First-principles data

LDA run on TiSiC2 (space group P-4m2) finished: calculated E_g (direct) = 0.203 eV
HSE06@PBE run on rutile GeO2 (space group P42/mnm), at 6 GPa finished: calculated E_g (direct) = 3.741 eV; vs expt.: GeO2 (rutile, P42/mnm) at ambient pressure: band gap = 4.68 eV (10 K, optical absorption)
GGA-PBEsol run on normal spinel MgAl2O4 finished: calculated E_g (direct) = 5.230 eV
PBE0 run on Sc2InN3 (space group I4/mmm), (001) biaxial strain, ε = +1.5% finished: calculated E_g (direct) = 2.364 eV